Simulation summary

At the r²SCAN level, AlGaF$_{6}$ in R-3 shows a volume per atom of 11 Å^3/atom.
At the r²SCAN level, ZnCu$_{2}$Sr$_{2}$O$_{2}$Se$_{2}$ in I4/mmm shows a volume per atom of 17 Å^3/atom.
At the r²SCAN level, HfTaN in P4/nmm shows a volume per atom of 14 Å^3/atom.
According to r2SCAN+rVV10, SrBaAs$_{6}$ in Cm has a volume per atom of 26 Å^3/atom.
At the r2SCAN+rVV10 level, RhS$_{2}$Br$_{12}$ in R-3m shows a volume per atom of 34 Å^3/atom.
According to r²SCAN, europium thiosilicate in P2$_{1}$/m has a volume per atom of 24 Å^3/atom. Experimentally, it has a volume of 23.94 Å³/atom (diffraction).
According to r²SCAN, Ho$_{2}$PbS$_{4}$ in Pnma has a volume per atom of 24 Å^3/atom.
According to r²SCAN, Ba2BiTaO6 in R-3 has a volume per atom of 16 Å^3/atom.
At the r²SCAN level, NbSr$_{2}$N$_{3}$ in C2/c shows a volume per atom of 18 Å^3/atom.
At the r2SCAN+rVV10 level, Mg$_{2}$CaSb$_{2}$ in P-3m1 shows a volume per atom of 28 Å^3/atom. In experiments on it, the volume is 28.51 Å³/atom (diffraction).
According to r2SCAN+U, HfTiF6 in R-3m has a volume per atom of 18 Å^3/atom.
At the r²SCAN level, V$_{2}$LuK$_{3}$O$_{8}$ in P-3m1 shows a volume per atom of 16 Å^3/atom. Experiment gives it a volume of 16.07 Å³/atom (293 K, diffraction).
At the r2SCAN+rVV10 level, MgCa$_{2}$As$_{2}$ in Cmc2$_{1}$ shows a volume per atom of 25 Å^3/atom.
According to r2SCAN+U, RuCoBa$_{2}$O$_{6}$ in C2/m has a volume per atom of 13 Å^3/atom.
At the r2SCAN+rVV10 level, tetragonal bismuth oxybromide in P4/nmm shows a volume per atom of 21 Å^3/atom. Experiment gives BiOBr (P4/nmm) a volume of 20.64 Å³/atom (diffraction).
According to r²SCAN, RhHoSr$_{3}$O$_{6}$ in R-3c has a volume per atom of 14 Å^3/atom.
According to r²SCAN, barium metatantalate in Pmma has a volume per atom of 14 Å^3/atom.
At the r²SCAN level, calcium ruthenium trioxide in P6$_{3}$22 shows a volume per atom of 13 Å^3/atom. In the lab, CaRuO3 (Pnma) shows a volume of 11.29 Å³/atom (diffraction).
According to r²SCAN, Fe$_{2}$CaP$_{2}$ in I4/mmm has a volume per atom of 16 Å^3/atom. In the lab, it shows a volume of 14.84 Å³/atom (diffraction).
At the r2SCAN+rVV10 level, calcium hexafluoroarsenate in P-4m2 shows a volume per atom of 14 Å^3/atom.
At the r²SCAN level, Ta$_{3}$O$_{7}$F in Cmmm shows a volume per atom of 12 Å^3/atom.
At the r²SCAN level, low cordierite Al$_{4}$Mg$_{2}$Si$_{5}$O$_{18}$ shows a volume per atom of 13 Å^3/atom. When it is measured, the volume is 13.36 Å³/atom (diffraction).
At the r2SCAN+U level, AuNiF$_{6}$ in R-3 shows a volume per atom of 13 Å^3/atom.
At the r²SCAN level, Na2Mg(CO3)2 in R-3 shows a volume per atom of 10 Å^3/atom. In experiments on it, the volume is 10.52 Å³/atom (diffraction).
At the r²SCAN level, InCd$_{2}$CuS$_{4}$ in I-42m shows a volume per atom of 23 Å^3/atom.
According to r²SCAN, Ca4EuO(BO3)3 in Cm has a volume per atom of 13 Å^3/atom.
According to r²SCAN, AgGaGeS4 in I-4 has a volume per atom of 23 Å^3/atom.
At the r²SCAN level, Bi10O12(SeO4)3 in C2 shows a volume per atom of 15 Å^3/atom.
According to r²SCAN, post-perovskite PtCaO$_{3}$ has a volume per atom of 11 Å^3/atom. Experimentally, it has a volume of 11.40 Å³/atom (diffraction).
According to r2SCAN+rVV10, As$_{2}$TeSe$_{2}$ in R3m has a volume per atom of 25 Å^3/atom.
According to r²SCAN, Mn$_{4}$P$_{6}$ON$_{12}$ in I-43m has a volume per atom of 12 Å^3/atom.
According to r²SCAN, In$_{2}$Ca$_{6}$O in Fm-3m has a volume per atom of 27 Å^3/atom.